Calculated properties

tolbachite (copper(II) chloride) / r2SCANh / heat of formation: -0.81 eV/atom [measured: formation enthalpy -220.1 kJ/mol (298 K)]
ytterbium hexaboride in Pm-3m / RPBE / heat of formation: -0.41 eV/atom
lithium zinc phosphate in Cc / revPBE+D3 (remark: of the electrons alone, at long wavelengths) / real part of the refractive index: 1.65 / optical anisotropy Δn: 0.0158
CeMoO4Cl in Pc / GGA-PBE / local spin moment on Mo: 0.06 μ_B
cerium monosilicide in Pnma / optB88-vdW / total magnetic moment per atom: 0.47 μ_B/atom [measured: saturation moment per atom 0.875 μB (orthorhombic FeB-type, single crystal)]
orthorhombic iodine, after r2SCAN+rVV10 structural relaxation / G₀W₀@r2SCAN / theoretical E_g (direct): 2.19 eV [measured: band gap 1.3 eV]
cubic thallium(III) oxide / HSE06+D3 / heat of formation: -0.66 eV/atom [measured: formation enthalpy -394.6 kJ/mol (298.15 K)]
gadolinium cuprate in I4/mmm / r2SCAN+U / volume per atom: 12.8 Å3/atom [measured: volume 12.75 Å³/atom (diffraction)]
C15 ZrCr2 in Fd-3m / PBE+D3 / local spin moment on Cr: 0.00 μ_B
akimotoite (magnesium metasilicate) in R-3 / rVV10 / volume per atom: 9.1 Å3/atom [measured: volume 8.75 Å³/atom (diffraction)]
L12 NbRh3 / revPBE / rigidity modulus μ of the isotropic aggregate: 144 GPa / Young's modulus (isotropic average): 360 GPa / effective isotropic Poisson ratio: 0.252 / elastic stiffness coefficient c11: 385 GPa / elastic stiffness coefficient c12: 170 GPa / elastic stiffness coefficient c13: 170 GPa
vanadyl molybdate in P4/n / PBE+D3 (remark: D3 may have made this false) / unit-cell parameter a: 6.596 angstrom / c-axis length: 4.385 angstrom [measured: a = 6.608, c = 4.265 Å (diffraction)]